PET-OMat-S (machine-learned potential) run on L12 PdCu3 (Pm-3m), -3% uniaxial strain along [111], other dimensions held finished: elastic strain energy = 10.05 meV/atom, uniaxial stress σ (positive in tension) = -8.606 GPa
HSE run on GaBa4 (I4/m) finished: B_0 = 11 GPa
HSE run on HfTaV2O6 (R3), at 15 GPa finished: calculated energy band gap = 0.00 eV
GGA-PBEsol run on U3Sb4 (I-43d), +2.4% biaxial strain in the (111) plane, other dimensions held finished: magnetic moment = 0.86 μB per atom [experimental value: unstrained U3Sb4 (Th3P4 type, I-43d): saturation moment per atom 0.669 μB]
GGA-PBEsol run on Ag3Te6BrCl2 (P1) finished: cell volume per atom = 28.3 A^3/atom
GGA-PBEsol run on Ni9MoAs2 (P4/mmm), under biaxial strain of +1.2% in the (110) plane finished: cell volume per atom = 11.4 A^3/atom
MACE-MPA-0 (machine-learned potential) run on RuCa3O6 (C2/m) finished: formation enthalpy = -2.32 eV/atom
r2SCAN-L run on GaNi4La2Si3 (P-4m2) finished: D(E) averaged from about 0.2 eV below to about 0.2 eV above E_F = 0.696 states/eV per atom
r²SCAN run on Ta2HfC (Cmmm), uniaxial strain ∥ [100]: +3% finished: cell volume per atom = 16.3 A^3/atom
r²SCAN run on InAgSeTe (R3m), under biaxial strain of -1.2% in the (0001) plane finished: cell volume per atom = 30.9 A^3/atom
WC run on TiWO4 (I4_1md) (remark: doubtful: the average over energy may be far from the value at the Fermi level itself, and can even change the other way) finished: D(E) averaged from about 0.4 eV below to about 0.4 eV above E_F = 0.525 states/eV per atom
MS2 run on Bi2O2Se (I4/mmm) finished: calculated energy band gap = 0.54 eV
PET-OMAD-S+D3(BJ) (machine-learned potential) run on Ga2S3 (R-3m), at 4.5 GPa finished: cell volume per atom = 16.4 A^3/atom [experimental value: Ga2S3 (Cc) at ambient pressure: volume 21.34 Å³/atom (294 K, diffraction)]
GGA-PBEsol run on SnCoCuAg (Pmmm) finished: cell volume per atom = 14.5 A^3/atom
HSE run on MgVGaO4 (Imma) finished: highest spin magnetic moment among all atomic sites = 1.858 Bohr magnetons
MACE-MPA-0+D3(BJ) (machine-learned potential) run on IrSbTe (P2_13), under biaxial strain of +2% in the (111) plane finished: cell volume per atom = 22.4 A^3/atom